Calculated properties

Compound, Symmetry, measured, Method, Net moment [μB/atom]
FeHAs2O7, P1, -, r2SCAN+U, 0.00
KAuSe, Cmcm, -, r2SCAN+rVV10, 0.00
Pd₆AlGe₂, P6̄2m, -, GGA-PBE, 0.00
LiOH·2H₂O, Pm, -, r2SCAN+D4, 0.00
BaUO₃, Pnma, -, GGA-PBE, 0.40
CaFe₅As₃, P2₁/m, -, r²SCAN, 0.40
Nb₂Rh₆B, I4/mmm, -, r²SCAN, 0.00
Cu(NO₃)₂, P1̄, -, GGA-PBEsol, 0.00
RbNbTe₂, P6₃/mmc, -, GGA-PBE, 0.00
Mn2Fe5Al, P4/mmm, -, r²SCAN, 2.46
V₃S₄, C2/m, -, r²SCAN, 0.00
RbK3SnO3, P1, -, r²SCAN, 0.00
Hg₂SiO₄, I4₁/a, -, r2SCAN+U, 0.00
Ti₂Cu₄Al, R3̄m, -, r²SCAN, 0.00
Cu₂Be₄S₃, P4̄m2, -, GGA-PBE, 0.00
Y₂As, P3̄m1, -, GGA-PBE, 0.00
CaBiCl2, R-3m, -, r2SCAN+rVV10, 0.00
Pa₆Rh₁₆Si₇, Fm3̄m, -, r²SCAN, 0.00
NaBaF₃, Pm3̄m, -, r²SCAN, 0.00
RbLiZrF6, Cmcm, -, r²SCAN, 0.00
Mn₄FePt₅, Pmmm, -, r²SCAN, 0.00
KNaFe₂AuO₃, C2, -, r²SCAN, 0.10
NaFeO₂, P6₃/mmc, "NaFeO2 (R-3m): saturation moment per atom 1.25 μB (in a saturating field, pulsed-field magnetization to 25 T)", r2SCAN+rVV10, 0.00
Ba₂CuF₆, Cmce, -, r2SCAN+rVV10, 0.11